We ran EAM (force field) on Pt2PdCu3 (P4/mmm) (remark: doubtful: it relaxed to a cell whose proportions differ from the given one's by over 8%) and found that its lowest optical phonon frequency at Γ (imaginary shown as negative) is 61.21 cm⁻¹.

We ran PBEsol on cubic AgSnSb (F-43m) (+0.75% uniaxial strain along [001]) and found that its lowest optical phonon frequency at Γ (imaginary shown as negative) is 67.63 cm⁻¹.

We ran PBEsol on triclinic Re2As3P5 (P1) and found that its lowest optical phonon frequency at Γ (imaginary shown as negative) is 106.8 cm⁻¹.

When monoclinic Ti2Cu3 (C2/m) (on the lattice of Ti2Pd3) is calculated with r2SCAN, the lowest optical phonon frequency at Γ (imaginary shown as negative) is 96.75 cm⁻¹.

When tetragonal CsAgBr2 (P4/nmm) is calculated with r²SCAN+D3(BJ)-ATM, the lowest optical phonon frequency at Γ (imaginary shown as negative) is 24.66 cm⁻¹, the average electronic part of the relative permittivity is 3.311, the mean long-wavelength refractive index is 1.820 and the optical birefringence (extraordinary minus ordinary) is -0.045.

When Heusler NbCo2Al (Fm-3m) (+3% shear strain between [001] and [110]) is calculated with PBEsol, the lowest optical phonon frequency at Γ (imaginary shown as negative) is 203.3 cm⁻¹.

When monoclinic TiPt2S2Se4 (Cm) (on the lattice of ZrPt2S2Se4) is calculated with rVV10, the lowest optical phonon frequency at Γ (imaginary shown as negative) is -28.11 cm⁻¹.

When Hg3SeTe2 (I-4m2) (-1.5% uniaxial strain along [100]) is calculated with PET-OMAD-S (machine-learned potential), the lowest optical phonon frequency at Γ (imaginary shown as negative) is 12.65 cm⁻¹.

When trigonal Zr2Se (P-3m1) (on the lattice of Zr2S) is calculated with r2SCAN, the lowest optical phonon frequency at Γ (imaginary shown as negative) is 152.2 cm⁻¹.

When tetragonal Al3P2As (I-4m2) (+1.5% biaxial strain in the (001) plane) is calculated with GFN1-xTB (tight binding), the lowest optical phonon frequency at Γ (imaginary shown as negative) is 85.25 cm⁻¹.

We ran PBEsol on spinel Ge3N4 (at 10 GPa) and found that its lowest optical phonon frequency at Γ (imaginary shown as negative) is 154.2 cm⁻¹, its average electronic part of the relative permittivity is 6.610, its mean long-wavelength refractive index is 2.571 and its optical birefringence (extraordinary minus ordinary) is 0.000. In experiments on Ge3N4 (Fd-3m) at ambient pressure, the refractive index is 2.4 (Brillouin scattering combined with laser ultrasonics).

When open-framework Si (Si24) (Cmcm) (+0.8% uniaxial strain along [010]) is calculated with GFN1-xTB (tight binding), the lowest optical phonon frequency at Γ (imaginary shown as negative) is 47.19 cm⁻¹.

We ran MACE-MPA-0 (machine-learned potential) on monoclinic Pt5Li (C2/m) and found that its lowest optical phonon frequency at Γ (imaginary shown as negative) is 61.38 cm⁻¹.

When triclinic CdAl2SeTe3 (P1) is calculated with SG4, the lowest optical phonon frequency at Γ (imaginary shown as negative) is 49.18 cm⁻¹.

When tetragonal Rb2PI5 (I4mm) is calculated with HSE06, the lowest optical phonon frequency at Γ (imaginary shown as negative) is 13.00 cm⁻¹.

We ran EAM (force field) on tetragonal Pt5Au (P4/mmm) (+1.2% biaxial strain in the (001) plane) and found that its lowest optical phonon frequency at Γ (imaginary shown as negative) is 50.34 cm⁻¹.

We ran SevenNet-l3i5 (machine-learned potential) on orthorhombic KAg2Cl3 (Immm) and found that its lowest optical phonon frequency at Γ (imaginary shown as negative) is -27.78 cm⁻¹.

When orthorhombic VRuO4 (Cmmm) (on the lattice of TaRuO4) is calculated with CHGNet 0.3.0 (machine-learned potential), the lowest optical phonon frequency at Γ (imaginary shown as negative) is -218.4 cm⁻¹.

When monoclinic Nb4AsP3 (C2) (+1.5% biaxial strain in the (001) plane) is calculated with PET-OMat-S (machine-learned potential), the lowest optical phonon frequency at Γ (imaginary shown as negative) is 141.4 cm⁻¹.

When orthorhombic RuIrGeSi (Cmmm) is calculated with PBEsol, the lowest optical phonon frequency at Γ (imaginary shown as negative) is 47.03 cm⁻¹.

We ran PBEsol on rhombohedral Mo4S7Te (R3m) and found that its lowest optical phonon frequency at Γ (imaginary shown as negative) is 85.96 cm⁻¹.

When NaAg4Cl5 (I4/mmm) (+1.5% uniaxial strain along [001]) is calculated with GFN1-xTB (tight binding), the lowest optical phonon frequency at Γ (imaginary shown as negative) is 15.88 cm⁻¹.

When cubic Y3ZrO (Pm-3m) is calculated with SevenNet-l3i5 (machine-learned potential), the lowest optical phonon frequency at Γ (imaginary shown as negative) is 110.8 cm⁻¹.

We ran r2SCAN on cubic CrRu2Zn (Fm-3m) (at 10 GPa) and found that its lowest optical phonon frequency at Γ (imaginary shown as negative) is 105.9 cm⁻¹.

When CsNaY2Se4 (P-6m2) is calculated with PBEsol, the lowest optical phonon frequency at Γ (imaginary shown as negative) is 32.02 cm⁻¹, the average electronic part of the relative permittivity is 6.040, the mean phonon thermal conductivity κph at a temperature of 300 K is 2.175 W/mK, the in-plane (⊥ c) lattice thermal conductivity at 300 K is 2.919 W/mK, the c-axis component of the lattice thermal conductivity tensor at 300 K is 0.687 W/mK and the isotopically pure lattice thermal conductivity κ_pure at 300 K, averaged over x, y and z is 2.190 W/mK.

When tetragonal MoAu3Zn2 (P4/mmm) is calculated with PBEsol, the lowest optical phonon frequency at Γ (imaginary shown as negative) is 47.75 cm⁻¹.

We ran PET-OMat-S (machine-learned potential) on MgTlBi (F-43m) and found that its lowest optical phonon frequency at Γ (imaginary shown as negative) is 40.81 cm⁻¹.

We ran PBEsol on spinel CdIn2O4 (Fd-3m) (-1% uniaxial strain along [001]) and found that its lowest optical phonon frequency at Γ (imaginary shown as negative) is 80.39 cm⁻¹.

When tetragonal Sc2HfGa (P4/mmm) is calculated with PBEsol, the lowest optical phonon frequency at Γ (imaginary shown as negative) is 110.8 cm⁻¹, the ρph(300 K) in the ab plane is 35.26 uOhm cm, the phonon-induced electrical resistivity in the c direction at 300 K is 68.91 uOhm cm, the electron-phonon mass enhancement parameter λ is 0.463 and the electronic mean free path at T = 300 K is 3.283 nm.

When SrCaZrPbO6 (R3) (+1.6% uniaxial strain along [1-100], other dimensions held) is calculated with r2SCAN, the lowest optical phonon frequency at Γ (imaginary shown as negative) is 100.3 cm⁻¹, the average electronic part of the relative permittivity is 4.599 and the mean long-wavelength refractive index is 2.145.

When orthorhombic LaInSe2 (Pmn21) is calculated with PBEsol, the lowest optical phonon frequency at Γ (imaginary shown as negative) is 42.44 cm⁻¹.

When orthorhombic Zr2AuZn (Cmmm) is calculated with HSE06, the lowest optical phonon frequency at Γ (imaginary shown as negative) is 83.83 cm⁻¹.